| compound | space group | case | functional | remark | result | measured |
|---|---|---|---|---|---|---|
| LuCuNI | No. 156 | (11-20) surface, 7.4 Å slab | HSEsol | - | calculated band gap 2.38 eV | - |
| TiSiO<sub>4</sub> | No. 65 | (010) surface, 12.5 Å slab | LDA | - | ⟨d<sub>NN</sub>⟩ 1.792 Å; film thickness (nucleus to nucleus) 11.85 Å; min. internuclear distance 1.685 Å | - |
| HfSnSSe<sub>3</sub> | No. 156 | Br<sub>Se</sub> (site 2 of 3), 16.7% Br doping | LDA | doubtful | cell spin magnetic moment 0.000 μ_B; largest local spin magnetic moment μ<sub>spin</sub> 0.000 μ_B | - |
| manganese selenide MnSe | - | (001) thin film, thickness: approx. 8 Å | LDA | not the ground state | DOS within ~0.2 eV of E<sub>F</sub> 0.561 states/eV per atom; spin polarization near the Fermi level -2.04 %; largest local spin magnetic moment μ<sub>spin</sub> 3.965 μ_B | - |
| CrB-type ScSi | - | (001) surface, 10.9 Å slab | GGA-PBE | - | DOS within ~0.2 eV of E<sub>F</sub> 0.541 states/eV per atom | - |
| silver lithium sulfide AgLiS | No. 63 | (100) surface, 9.0 Å slab | LDA | - | calculated direct gap E<sub>g</sub>,dir 2.129 eV | - |
| Ti<sub>2</sub>CSi | No. 44 | (100) surface, 7.3 Å slab | LDA | doubtful: it includes the strain energy of another functional's geometry | E<sub>surf</sub> 2.57 J/m^2 | - |
| antifluorite Na<sub>2</sub>Se | - | - | GGA-PBE | - | cell volume per atom 26.8 Å³/atom | volume 26.31 Å³/atom (diffraction) |
| La<sub>2</sub>Ni<sub>4</sub>Si<sub>3</sub>Ge | No. 38 | - | GGA-PBEsol | - | heat of formation -0.81 eV atom⁻¹ | - |
| TaSiC2 | P3m1 | (11-20) surface, 8.0 Å film | GGA-PBEsol | - | ⟨d<sub>NN</sub>⟩ 1.912 Å; film thickness (nucleus to nucleus) 6.939 Å; min. internuclear distance 1.793 Å | - |
| α-Bi<sub>2</sub>O<sub>3</sub> | - | (100) surface, 10.8 Å slab | GGA-PBEsol | - | IP 4.46 eV | - |
| cubic Ti<sub>2</sub>C | - | neutral H<sub>i</sub>, simulation box of 24 atoms | GGA-PBEsol | - | DOS within ~0.4 eV of E<sub>F</sub> 0.500 states/eV per atom | - |